Computed values

Compound  Space group  System  Functional  Remark  Result  lab value
trigonal Ge2 Sc2 Te5  P-3m1  (0001)-plane biaxial strain: +2%  rev-vdW-DF2  -  lattice parameter a 4.254 Å; c-axis length 16.81 Å; density ρ 5.503 g/cm^3; avg. NN distance r<sub>NN</sub> 2.935 Å; d<sub>min</sub>(Ge–first shell) 2.982 Å; longest Ge bond length in the first coordination shell 3.017 Å  -
TaMo2N3  P-6m2  -  PET-OMat-S (machine-learned potential)  -  ΔE<sub>f</sub> -0.6 eV/atom  -
orthorhombic Nb1 O4 Ti1  Cmmm  -  GGA-PBEsol  -  longest Ti bond length in the first coordination shell 1.987 Å  -
hexagonal Co1 Cu1  P6<sub>3</sub>/mmc  -  GGA-PBE  -  DOS near E<sub>F</sub> (about ±0.2 eV) 0.985 states/eV per atom; Fermi-surface average of v<sub>F</sub> 3.224 10⁵ m/s; spin polarisation near the Fermi level -65.12 %; maximum atom-resolved spin moment 1.570 μ_B  -
Mn2Au5O6  P-31m  -  PBE+U  -  V/N 14 A^3/atom  -
2H-SnS<sub>2</sub>  -  -  PBEsol+D3  without LO-TO splitting  highest optical phonon frequency at Γ 339 1/cm  highest zone-centre phonon 339 cm⁻¹ (single crystal, room-temperature far-infrared reflectivity)
trigonal Bi1 Ge1 Sb3 Te7  P3m1  biaxially strained by -3.6% in the (0001) plane, cell otherwise fixed  rev-vdW-DF2  -  total energy per atom referenced to zero strain 27.48 meV per atom; direction-averaged in-plane stress σ<sub>ip</sub> (positive for tension) -4.126 GPa  -
cubic Ni2 O4 Zn1  Fd-3m  (111)-plane biaxial strain: +2%  GGA-PBEsol  -  calculated energy band gap 0.0 eV  -
monoclinic Ni7 Pd1 Si8  Pm  (010)-plane biaxial strain: +0.5%  GGA-PBE  -  V/N 13 A^3/atom  -
rhombohedral Al1 B4 N5  R3m  -  GFN1-xTB (tight binding)  -  Debye characteristic temperature from elastic data 1368 K  -
Cr2 Ge1 I2 Pb1  -  atomically thin sheet  GGA-PBE  doubtful  work function Φ 4.5 eV  -
hexagonal Ag1 As1 Ba1  P6<sub>3</sub>/mmc  (10-10)-plane biaxial strain: -1.5%  r²SCAN  -  total energy per atom referenced to zero strain 4.382 meV per atom; direction-averaged in-plane stress σ<sub>ip</sub> (positive for tension) -1.622 GPa  -
tetragonal Sb  I4<sub>1</sub>/amd  -  GGA-PBE  without LO-TO splitting  highest optical phonon frequency at Γ 92 1/cm  Sb (R-3m): highest zone-centre phonon 155.8 cm⁻¹ (single crystal, 7 K, femtosecond pump-probe reflectivity)
cubic In<sub>2</sub>Ge<sub>2</sub>O<sub>7</sub>  -  uniaxially strained by +2.4% along [111]  HSE06@PBE  -  calculated smallest valence-to-conduction band gap at the same k-point 2.678 eV  unstrained In2Ge2O7 (C2/m): band gap 4.43 eV
orthorhombic Mo1 Nb1  Cmmm  +0.75% shear, axes [010] and [100]  GGA-PBE  without LO-TO splitting  highest optical phonon frequency at Γ 240 1/cm  -
2H delafossite CuInO<sub>2</sub>  -  biaxially strained by +3.6% in the (0001) plane, cell otherwise fixed  GGA-PBE  -  lowest ω<sub>opt</sub>(Γ) (< 0 if imaginary) 42.03 1/cm  -